K2Cd2O3 (P21/c): theory against experiment

Volume
- calculated, DFT-PBE: 19.01 Å³/atom
- calculated, r2SCAN+rVV10: 17.85 Å³/atom
- calculated, PBE+D3(BJ): 18.54 Å³/atom
- calculated, DFT-r2SCAN: 18.19 Å³/atom
- calculated, DFT-HSE06: 18.39 Å³/atom
- calculated, MACE-MPA-0 (machine-learned potential): 19.25 Å³/atom
- calculated, DFT-PBEsol: 18.13 Å³/atom
- lab: 18.24 Å³/atom (diffraction)